Simulation summary

Ge5Si (P-3m1, No. 164) (-2% biaxial strain in the (0001) plane) was studied in DFT-r2SCAN, where its computed Eg (direct) equals 0.490 eV.
CoIrSi4 (P4/mmm, No. 123) was studied in DFT-PBE, where its ΔEf equals -0.48 eV/atom.
N5NbTi4 (C2/m, No. 12) (-2% uniaxial strain along [100]) was studied in PET-OMAD-S (machine-learned potential), where its cell volume per atom equals 9.5 Å³/atom.
Within DFT-r2SCAN, CdMnS2 (Cm, No. 8) (+2.4% uniaxial strain along [100]) is found to have a computed band-gap energy of 1.73 eV. In the lab, unstrained Mn0.5Cd0.5S (alloy) shows an optical gap of 2.24 eV (powder, direct-gap plot, (αhν)^2, diffuse reflectance Tauc plot).
In4S3Te3 (Cm, No. 8) (-3% biaxial strain in the (100) plane) was studied in PBE+D3(BJ), where its cell volume per atom equals 26.0 Å³/atom.
MgCu2SiSe4 (Pmn21) (-1.5% uniaxial strain along [100]) was studied in DFT-PBEsol, where its computed band-gap energy equals 0.87 eV.
Within DFT-PBE, Cd3ZnS2Se2 (Pm) is found to have a me* of 0.09 m_e.
InBSb2 (R3m) (at 4.5 GPa) was studied in r²SCAN+D4, where its N(E) within ~0.2 eV of EF equals 0.188 states/eV per atom and its average Fermi velocity equals 4.525 10⁵ m/s.
Within DFT-HSE06, CuInO2 (Pna21, No. 33) is found to have a computed band-gap energy of 1.61 eV.
Er2NiGa12 (P4/nbm) was studied in DFT-PBE, where its lattice parameter a equals 5.994 angstrom and its c equals 15.36 angstrom.
Within DFT-PBEsol, NaO2Sb (P4mm, No. 99) (remark: doubtful) is found to have a low-frequency dielectric constant of 18.4.
Mg5ZnO6 (Cmmm) (at 7.5 GPa) was studied in PET-OMat-S (machine-learned potential), where its cell volume per atom equals 9.3 Å³/atom.
S2Ti (P-3m1, No. 164) (+1% biaxial strain in the (0001) plane) was studied in PBE+D3(BJ), where its strain along the (0001) plane normal equals -0.385 %.
Within rev-vdW-DF2, As2B3InN2 (Pmm2, No. 25) (at 4 GPa) is found to have a cell volume per atom of 13.6 Å³/atom.
Within optB88-vdW, GeO8Si2Sn (Cmmm, No. 65) (+1.6% biaxial strain in the (001) plane, other dimensions held) is found to have a me* of 0.26 m_e.
Within DFT (LDA), C14 Fe2Sc (P63/mmc, No. 194) (-2% biaxial strain in the (10-10) plane) is found to have a net magnetic moment μ of 0.85 Bohr magnetons per atom. When Fe2Sc (P63/mmc) is measured, the net moment is 0.773 μB/atom (at 4 K, from magnetisation isotherms, on a powder).
Within DFT-PBE, BeCd2MgTe4 (Cm, No. 8) is found to have a ΔEf of -0.49 eV/atom.
Bi2Ca2OSr2 (Imm2, No. 44) was studied in DFT-PBE (remark: without LO-TO splitting), where its highest Γ-point phonon frequency equals 324 cm⁻¹.
Within MACE-MPA-0 (machine-learned potential), CaCuGdO4 (I4mm, No. 107) is found to have a bulk modulus K of 152 GPa.
Within optB88-vdW, CaSe8Ti4 (R-3m, No. 166) is found to have a computed band-gap energy of 0.00 eV.
Within DFT-PBEsol, Ti2Ta3Nb3C4 (P3m1) is found to have a computed band-gap energy of 0.00 eV.
C2HfSi (P3m1, No. 156) was studied in SCAN, where its me* equals 0.37 m_e.
Within DFT-PBEsol, NbWMo (P3m1) (-1% biaxial strain in the (0001) plane) (remark: doubtful: the average over energy may be far from the value at the Fermi level itself, and can even change the other way) is found to have a N(E) within ~0.2 eV of EF of 0.486 states/eV per atom.
H2RbTl (P4/mmm, No. 123) was studied in DFT-PBE, where its cell volume per atom equals 21.5 Å³/atom.